We ran AM05 on Cu2MnIn (Fm-3m) and found that its volume per atom is 14.1 Å3/atom. Experiment gives it a volume of 15.02 Å³/atom (diffraction).
When rock-salt lead selenide is calculated with r2SCAN0 (remark: negative for an imaginary frequency, though too near zero to be told from a real one; without LO-TO splitting), the highest optical phonon frequency at Γ is -11 cm-1. As measured, it has a zone-centre TO phonon of 44 cm⁻¹ (NaCl type, 77 K).
We ran r2SCANh on chalcopyrite cadmium tin arsenide and found that its a-axis length is 6.127 Å and its length of lattice vector c is 11.985 Å. In experiments on it, a = 6.094, c = 11.918 Å (chalcopyrite, x-ray diffraction).
We ran DFT (r2SCAN) on defect chalcopyrite mercury gallium selenide and found that its ΔEf is -0.60 eV per atom.
We ran optB86b-vdW on lanthanum calcium oxyborate (Cm, No. 8) and found that its computed VBM–CBM gap is 4.43 eV.
We ran B3LYP on chalcopyrite zinc germanium phosphide (remark: the highest polar mode's) and found that its ωTO(Γ) is 380 cm-1.
We ran vdW-DF-cx on high-temperature Ru2Ge3 and found that its volume per atom is 15.1 Å3/atom. In the lab, it shows a volume of 14.76 Å³/atom (diffraction).
We ran CAM-B3LYP on neodymium(III) telluride (Pnma, No. 62) (on the r2SCAN+rVV10 structure) (remark: 4f levels left out) and found that its computed minimum direct energy gap is 2.78 eV. As measured, Nd2Te3 (Th3P4 type, I-43d) has a band gap of 0.6 eV.